monoclinic Gd4GeAsSe2 (P2/m, monoclinic) by PBEsol → mean distance from the Gd site to its 6 nearest neighbours 2.903 Å
monoclinic C16H6N4O4 (P21, monoclinic), at a pressure of 6 GPa by PET-OMAD-S+D3(BJ) (machine-learned potential) (remark: without LO-TO splitting) → highest zone-center phonon frequency 3253 cm-1
orthorhombic MnB4 (Immm, orthorhombic), ε_biax = +1.2% in the (100) plane by PET-OMat-S (machine-learned potential) → volume 7.4 Å³/atom; vs measured: unstrained MnB4 (C2/m): volume 7.33 Å³/atom (diffraction)
orthorhombic CuIrMoW (Pmm2, orthorhombic), under uniaxial strain of +1% in the [010] direction by PET-OMat-S (machine-learned potential) → energy relative to the unstrained cell 1.697 meV/atom, uniaxial stress, positive in tension 3.583 GPa
BaPdPt2O6 (Cmmm), on the lattice of SrPdPt2O6 by r2SCAN → mean distance to the nearest neighbour 2.046 Å, mean distance from the Ba site to its 8 nearest neighbours 2.568 Å
orthorhombic NbTaB4 (Pmmm, orthorhombic) by HSE06 (remark: doubtful: it includes the strain energy of another functional's geometry) → energy relative to the P6/mmm order -0.429 meV/atom
orthorhombic CuW9 (Cmmm, orthorhombic) by AM05 → calculated band gap 0.00 eV
rhombohedral Cu5Ir (R32, rhombohedral), ε_biax = -1.5% in the (10-10) plane by PBEsol → volume 11.8 Å³/atom